First-principles data

| compound | symmetry | system | measured | method | volume [Å^3/atom] |
|---|---|---|---|---|---|
| Ti2ZnGa | P4/mmm | +3.6% (001) biaxial strain | - | AM05 | 15 |
| Ir8Ni | I4/mmm | -1.5% uniaxial strain parallel to [100] | - | r2SCAN meta-GGA | 14 |
| Pb8S3Se4Te | P4/mmm | - | - | SCAN+rVV10 | 29 |
| Na2InAlTe4 | I-4 | - | - | HSE06 hybrid DFT | 36 |
| Co4NiPt4Cu | Cm | under 6 GPa pressure | - | MACE-MPA-0 (machine-learned potential) | 13 |
| Mg4SeSTe2 | Ama2 | - | - | DFT (PBEsol) | 29 |
| Lu4SnSiS2 | I-4m2 | - | - | HSE06 hybrid DFT | 23 |
| IrPt2PdSi4 | Pm | - | - | PET-OMat-S (machine-learned potential) | 15 |
| TiAu2 | I4/mmm | - | volume 16.74 Å³/atom (diffraction) | SOGGA | 16 |
| Na4SrCSe | P-6m2 | - | - | DFT (PBEsol) | 24 |
| Ni7GaAs2 | I4/mmm | - | - | MS-B86bl | 12 |
| Ta3Nb5N8 | P-6m2 | P-6m2 order with 19% unlike pairs | - | MACE-MPA-0 (machine-learned potential) | 11 |
| SO3 | R-3c | - | SO3 (Pna21): volume 14.49 Å³/atom (diffraction) | DFT (PBEsol) | 8 |
| Zr4NiGa | P4/mcc | under 3 GPa pressure | - | r2SCAN meta-GGA | 19 |
| Al4Te4BrClI2 | P1 | - | - | HSE06+D3 | 37 |
| MoCo3 | P4/mmm | - | MoCo3 (P63/mmc): volume 11.69 Å³/atom (diffraction) | DFT (PBEsol) | 12 |
| Ti5WRu4 | P4/mmm | - | - | MACE-MPA-0 (machine-learned potential) | 15 |
| NbVRu3Ge2 | R3m | - | - | DFT (PBEsol) | 15 |
| YHfNi2 | P4/mmm | - | - | rev-vdW-DF2 | 17 |
| Mg2AlBiO6 | R3 | - | - | r2SCAN meta-GGA | 11 |
| C14H8Hg2I4S6 | P-1 | +2.25% (001) biaxial strain | unstrained C14H8Hg2I4S6 (P-1): volume 17.91 Å³/atom (100 K, diffraction) | rVV10 | 18 |
| TiNi2Zn3 | P4/mmm | - | - | r2SCAN meta-GGA | 13 |
| Mg2HgCdTe4 | P3m1 | - | - | SevenNet-0 (machine-learned potential) | 36 |
| Rb2LiCdF6 | Fm-3m | +1% biaxial strain in the (001) plane | - | DFT-LDA | 14 |